Computed values

Crystal, Symmetry, experimental value, Method, Remark, Result
La3Os2O10, C2/m, -, r2SCAN meta-GGA, -, largest atomic moment 0.67 μB; magnetisation 0.00 T; lead of parallel spins over the best other order -3 meV per magnetic atom
triclinic BaVO3, P1, -, r2SCAN+U, -, largest atomic moment 1.40 μB; magnetisation 0.00 T; lead of parallel spins over the best other order -5 meV per magnetic atom
BaTi4O6, P4/mmm, -, r2SCAN meta-GGA, the magnetic order is undecided, largest atomic moment 0.31 μB; magnetisation 0.03 T; size of the spin polarisation at Fermi level 35 %; lead of parallel spins over the best other order -4 meV per magnetic atom
Eu3Tl2, C2/c, -, r2SCAN+rVV10, -, largest atomic moment 6.96 μB; magnetisation 0.00 T; size of the spin polarisation at Fermi level 0.00 %; lead of parallel spins over the best other order -18 meV per magnetic atom
rhombohedral Ni7Cu3, R-3m, "Cu0.3Ni0.7 (alloy): saturation magnetisation = 0.17 T (150 K, 23.4 nm thick film, at 4.5 kOe, polarized neutron reflectometry)", DFT (PBEsol), the magnetic order is undecided, largest atomic moment 0.68 μB; magnetisation 0.00 T; size of the spin polarisation at Fermi level 0.00 %; lead of parallel spins over the best other order -1 meV per magnetic atom
MgZn15V16O48, P1, -, r2SCAN+U, the magnetic order is undecided, largest atomic moment 0.80 μB; magnetisation 0.22 T; lead of parallel spins over the best other order 0.0 meV per magnetic atom
orthorhombic Ba7In3O2, Cmmm, -, r2SCAN meta-GGA, the magnetic order is undecided, largest atomic moment 0.17 μB; magnetisation 0.02 T; size of the spin polarisation at Fermi level 35 %
tetragonal GeMoO4, I41md, -, HSE06 hybrid DFT, the magnetic order is undecided, largest atomic moment 1.08 μB; magnetisation 0.38 T; lead of parallel spins over the best other order 1 meV per magnetic atom
triclinic Ni5(PO4)4, P-1, -, r2SCAN meta-GGA, -, largest atomic moment 1.69 μB; magnetisation 0.00 T; lead of parallel spins over the best other order -12 meV per magnetic atom
monoclinic Na2SrMnV2O8, P21/c, -, r2SCAN+U, the magnetic order is undecided, largest atomic moment 4.17 μB; magnetisation 0.32 T; lead of parallel spins over the best other order 0.0 meV per magnetic atom
hexagonal Sc6CoSb2, P-62m, -, r2SCAN+rVV10, -, largest atomic moment 1.06 μB; magnetisation 0.20 T; size of the spin polarisation at Fermi level 39 %; lead of parallel spins over the best other order 64 meV per magnetic atom
triclinic Bi8NiIn3Nb4O28, P1, -, r2SCAN meta-GGA, the magnetic order is undecided, largest atomic moment 1.97 μB; magnetisation 0.06 T; lead of parallel spins over the best other order 0.0 meV per magnetic atom
tetragonal USi2, I41/amd, -, r2SCAN meta-GGA, the magnetic order is undecided, largest atomic moment 2.15 μB; magnetisation 0.00 T; size of the spin polarisation at Fermi level 0.00 %; lead of parallel spins over the best other order -2 meV per magnetic atom
trigonal V2Os3Al, P-3m1, -, r2SCAN meta-GGA, the magnetic order is undecided, largest atomic moment 0.20 μB; magnetisation 0.05 T; size of the spin polarisation at Fermi level 40 %; lead of parallel spins over the best other order 1 meV per magnetic atom
triclinic Sr7NiTi6Ir2O24, P1, -, HSE06 hybrid DFT, -, largest atomic moment 1.65 μB; magnetisation 0.00 T; lead of parallel spins over the best other order -2 meV per magnetic atom
cubic Ti3AgN, Pm-3m, -, r2SCAN meta-GGA, -, largest atomic moment 0.22 μB; magnetisation 0.00 T; size of the spin polarisation at Fermi level 0.00 %; lead of parallel spins over the best other order -4 meV per magnetic atom
trigonal SrCeCu2Ge2, P-3m1, -, r2SCAN meta-GGA, the magnetic order is undecided, largest atomic moment 0.39 μB; magnetisation 0.00 T; size of the spin polarisation at Fermi level 0.00 %; lead of parallel spins over the best other order -2 meV per magnetic atom
monoclinic MnVTe3, P21/m, -, r2SCAN+rVV10, -, largest atomic moment 4.01 μB; magnetisation 0.55 T; size of the spin polarisation at Fermi level 93 %; lead of parallel spins over the best other order 34 meV per magnetic atom
triclinic Ag16Cd8PdSi7O32, P1, -, r2SCAN meta-GGA, the magnetic order is undecided, largest atomic moment 0.36 μB; magnetisation 0.03 T; lead of parallel spins over the best other order 0.0 meV per magnetic atom
trigonal Hf3TaFe8, P3m1, "Hf3TaFe8 (P63/mmc): ordered moment = 1.02 μB (for Fe, 2 K, neutron powder diffraction)", r2SCAN meta-GGA, -, largest atomic moment 2.57 μB; magnetisation 1.04 T; size of the spin polarisation at Fermi level 16 %; lead of parallel spins over the best other order 46 meV per magnetic atom
orthorhombic Ho8Cr7O28(NO4), I222, -, r2SCAN+U, 4f moments left out, largest atomic moment 0.80 μB; magnetisation 0.13 T; lead of parallel spins over the best other order 4 meV per magnetic atom
Pb15Zr16TiO48, P1, -, r2SCAN meta-GGA, the magnetic order is undecided, largest atomic moment 1.13 μB; magnetisation 0.02 T; lead of parallel spins over the best other order 0.0 meV per magnetic atom
NiCo3As3S5, R3, -, r2SCAN meta-GGA, -, largest atomic moment 0.64 μB; magnetisation 0.13 T; size of the spin polarisation at Fermi level 100 %; lead of parallel spins over the best other order 33 meV per magnetic atom
Sc6F, P-31m, -, r2SCAN meta-GGA, the magnetic order is undecided, largest atomic moment 0.15 μB; magnetisation 0.19 T; size of the spin polarisation at Fermi level 38 %; lead of parallel spins over the best other order 0.0 meV per magnetic atom
rhombohedral Ni2ScSbO6, R3, "ordered moment = 1.87 μB (trigonal corundum-related Ni3TeO6 type, for Ni, 1.7 K, neutron powder diffraction)", r2SCAN meta-GGA, -, largest atomic moment 1.61 μB; magnetisation 0.00 T; lead of parallel spins over the best other order -26 meV per magnetic atom
orthorhombic Co3Pd5, Cmmm, -, r2SCAN+rVV10, -, largest atomic moment 2.20 μB; magnetisation 0.83 T; size of the spin polarisation at Fermi level 61 %; lead of parallel spins over the best other order 48 meV per magnetic atom
Y2MnFeO6, P21/c, -, r2SCAN meta-GGA, the magnetic order is undecided, largest atomic moment 3.76 μB; magnetisation 0.10 T; lead of parallel spins over the best other order -134 meV per magnetic atom
triclinic Mg7RuBe8Si16P32, P1, -, r2SCAN meta-GGA, -, largest atomic moment 0.69 μB; magnetisation 0.00 T; lead of parallel spins over the best other order -3 meV per magnetic atom
NbMnSi, P-62m, -, r2SCAN meta-GGA, -, largest atomic moment 2.82 μB; magnetisation 0.00 T; size of the spin polarisation at Fermi level 0.00 %; lead of parallel spins over the best other order -80 meV per magnetic atom
tetragonal Ti3PdZn2, P4/mmm, -, r2SCAN+rVV10, the magnetic order is undecided, largest atomic moment 0.78 μB; magnetisation 0.00 T; size of the spin polarisation at Fermi level 0.00 %; lead of parallel spins over the best other order -4 meV per magnetic atom
rhombohedral Pt15Sc16RuO56, R-3m, -, r2SCAN meta-GGA, the magnetic order is undecided, largest atomic moment 1.17 μB; magnetisation 0.02 T
orthorhombic Fe3Ni3Pt2, Pmmm, -, r2SCAN meta-GGA, -, largest atomic moment 3.28 μB; magnetisation 1.47 T; size of the spin polarisation at Fermi level 42 %; lead of parallel spins over the best other order 62 meV per magnetic atom